| Formula | Symmetry | System | Functional | Remark | Result | experiment |
|---|---|---|---|---|---|---|
| Ti2Nb2IrCu | #123 | - | GGA-PBEsol | without LO-TO splitting | top zone-centre optical mode 296 cm^-1 | - |
| LuCoNiAs2 | P4/nmm | on the lattice of LaCoNiAs2 | SOGGA | - | DOS within ~0.2 eV of EF 0.587 states/eV per atom | - |
| bcc Cr | - | - | r2SCAN meta-GGA | - | DOS within ~0.2 eV of EF 0.615 states/eV per atom; mean Fermi velocity ⟨vF⟩ 5.657 10⁵ m/s | - |
| NbMoInC | P-3m1 | - | GGA-PBEsol | - | bulk elastic modulus 177 GPa | - |
| Sb2O2Se | #71 | - | GGA-PBEsol | - | DOS within ~0.2 eV of EF 0.076 states/eV per atom | - |
| TiMoReSe6 | #156 | - | LAK | - | DOS within ~0.2 eV of EF 0.305 states/eV per atom; largest atomic spin magnetic moment 1.077 μB | - |
| LaNiO6Br | P312 | on the lattice of LaNiO6I | HISS | - | net magnetization 0.2 μB per atom | - |
| Ag4SiGeS6 | #8 | 8 GPa | SOGGA | - | calculated energy gap 0.8 eV | - |
| Sr2IrO4 | #139 | - | DFT-LDA | - | volume 13 Å^3/atom | Sr2IrO4 (I41/acd): volume = 13.89 Å³/atom (diffraction) |
| WCr2PtP | #123 | - | r2SCAN+SOC | - | net magnetization 0.0 μB per atom | - |
| TiV5Cr2 | #139 | - | HSE06 hybrid DFT | - | volume 13 Å^3/atom | - |
| La2RhAl4Ge2 | #139 | - | r2SCAN+D3(BJ)+SOC | - | volume 21 Å^3/atom | - |